Mn5Si3O12 garnet by vdW-DF-cx → lattice constant a 11.786 Å [measured: a = 11.85 Å (diffraction)]
rhombohedral boron carbide by vdW-DF2 → lattice constant a 5.681 Å, lattice constant c 12.166 Å [measured: a = 5.6, c = 12.1 Å]
CeVO4 in I41/amd by RPBE → lattice constant a 7.503 Å, lattice constant c 6.514 Å [measured: a = 7.399, c = 6.482 Å (zircon, powder XRD)]
O'3-NaNiO2 in C2/m by HSE06+D3 → lattice constant a 5.264 Å, lattice constant b 2.785 Å, lattice constant c 5.500 Å, cell angle β 110.73 degrees [measured: a = 5.321, b = 2.844, c = 5.582 Å (powder diffraction, on the paper's own axes)]